{"compound": "body-centered cubic elemental lithium", "method": "r2SCAN+D3", "a-axis lattice constant [Å]": 3.423, "experiment": "a = 3.49 Å (bcc)"}
{"compound": "ZnEuGeS₄", "space_group": "Fddd", "method": "vdW-DF-cx", "a-axis lattice constant [Å]": 12.097, "cell length b [Å]": 20.055, "unit-cell edge length c [Å]": 20.086, "experiment": "a = 12.234, b = 20.398, c = 20.682 Å (296 K, diffraction, on the paper's own axes)"}
{"compound": "Heusler MnFe₂Si", "method": "optB88-vdW", "a-axis lattice constant [Å]": 5.588, "experiment": "a = 5.671 Å (experiment)"}
{"compound": "rhombohedral Sb", "space_group": "R-3m", "method": "revPBE+D3", "a-axis lattice constant [Å]": 4.293, "unit-cell edge length c [Å]": 10.823, "experiment": "a = 4.3, c = 11.252 Å (A7, alpha-arsenic type)"}
{"compound": "BiPbO₂Cl", "space_group": "Cmcm", "method": "rev-vdW-DF2", "a-axis lattice constant [Å]": 5.664, "cell length b [Å]": 12.413, "unit-cell edge length c [Å]": 5.616, "experiment": "a = 5.627, b = 12.425, c = 5.575 Å (diffraction, on the paper's own axes)"}
{"compound": "Ni₂Ti₄O", "space_group": "Fd-3m", "method": "vdW-DF3-opt2", "a-axis lattice constant [Å]": 11.236, "experiment": "a = 11.328 Å (diffraction)"}
{"compound": "Ca₅B₃O₉F", "space_group": "Cm", "method": "MS2", "a-axis lattice constant [Å]": 8.123, "cell length b [Å]": 16.043, "unit-cell edge length c [Å]": 3.539, "interaxial angle β [deg]": 100.81, "experiment": "a = 8.129, b = 16.051, c = 3.539 Å (diffraction structure determination, on the paper's own axes)"}
{"compound": "gold", "space_group": "Fm-3m", "method": "PBE+D3", "a-axis lattice constant [Å]": 4.102, "experiment": "a = 4.08 Å (fcc)"}
{"compound": "spinel tritin tetranitride", "space_group": "Fd-3m", "method": "revPBE", "a-axis lattice constant [Å]": 9.183, "experiment": "a = 9.037 Å (γ, spinel)"}
{"compound": "B20 GaPd", "method": "revTPSS", "a-axis lattice constant [Å]": 4.877, "experiment": "a = 4.88 Å (FeSi type (B20))"}
{"compound": "SnMnCo₂", "space_group": "Fm-3m", "method": "LAK", "a-axis lattice constant [Å]": 6.105, "experiment": "a = 6 Å (L2_1 Heusler, bulk)"}
{"compound": "neodymium hexaboride", "space_group": "Pm-3m", "method": "AM05", "a-axis lattice constant [Å]": 4.108, "experiment": "a = 4.126 Å (CaB6 type, single crystal, X-ray diffraction)"}
{"compound": "rock-salt CsH", "space_group": "Fm-3m", "method": "r2SCAN0", "a-axis lattice constant [Å]": 6.376, "experiment": "a = 6.376 Å (rock salt, X-ray diffraction)"}
{"compound": "Heusler AlZrPd₂", "method": "HSE", "a-axis lattice constant [Å]": 6.426, "experiment": "a = 6.394 Å (polycrystal, powder X-ray diffraction)"}
{"compound": "rutile MnF2", "space_group": "P42/mnm", "method": "r²SCAN", "a-axis lattice constant [Å]": 4.874, "unit-cell edge length c [Å]": 3.298, "experiment": "a = 4.873 Å (rutile)"}
{"compound": "Co₃LuB₂", "space_group": "P6/mmm", "method": "AM05", "a-axis lattice constant [Å]": 4.875, "unit-cell edge length c [Å]": 2.992, "experiment": "a = 4.959, c = 3.035 Å (diffraction)"}
{"compound": "AgBiP2S6", "space_group": "P-1", "method": "vdW-DF-cx", "a-axis lattice constant [Å]": 6.361, "cell length b [Å]": 7.124, "unit-cell edge length c [Å]": 9.521, "α [deg]": 92.20, "interaxial angle β [deg]": 91.55, "γ [deg]": 95.38, "experiment": "a = 6.383, b = 7.144, c = 9.537 Å (single crystal, 298 K, single-crystal X-ray diffraction, on the paper's own axes)"}
{"compound": "half-Heusler SnPdHf", "method": "vdW-DF3-opt2", "a-axis lattice constant [Å]": 6.313, "experiment": "a = 6.299 Å (diffraction)"}
{"compound": "Hg₃AsS₄Cl", "space_group": "P6₃mc", "method": "vdW-DF-cx", "a-axis lattice constant [Å]": 7.477, "unit-cell edge length c [Å]": 8.855, "experiment": "a = 7.45, c = 9.022 Å (single crystal, 293 K, single-crystal X-ray diffraction)"}
{"compound": "sodium hydride", "space_group": "Fm-3m", "method": "r²SCAN", "a-axis lattice constant [Å]": 4.806, "experiment": "a = 4.89 Å (rock salt)"}
{"compound": "Heusler MnRu₂Si", "space_group": "Fm-3m", "method": "BLYP", "a-axis lattice constant [Å]": 5.997, "experiment": "a = 5.887 Å (powder)"}
{"compound": "osmium digermanide", "space_group": "C2/m", "method": "r2SCANh", "a-axis lattice constant [Å]": 8.970, "cell length b [Å]": 3.094, "unit-cell edge length c [Å]": 7.697, "interaxial angle β [deg]": 119.23}
{"compound": "AlB2-type yttrium diboride", "method": "vdW-DF2", "a-axis lattice constant [Å]": 3.323, "unit-cell edge length c [Å]": 3.933, "experiment": "a = 3.304, c = 3.846 Å (AlB2 type)"}
{"compound": "hexagonal Laves phase Mg₂Ca", "method": "r²SCAN", "a-axis lattice constant [Å]": 6.232, "unit-cell edge length c [Å]": 10.083, "experiment": "a = 6.239, c = 10.146 Å (hexagonal)"}